crystal; symmetry; case; functional; remark; theoretical band gap [eV]; measured
TiSnPtSe6; Cm; -; HSE; doubtful: the step to a band edge, which was taken from another method's bands, may not hold here; 0.69; -
bismuth telluride chloride (BiTeCl); P63mc, hexagonal; uniaxial ε_[0001] = +1.5%, ε⊥ = 0; HSEsol; -; 1.76; BiTeCl (P63mc): band gap = 0.77 eV (an absorption edge that doping may raise slightly, at 5 K, by infrared transmission, on thin flakes)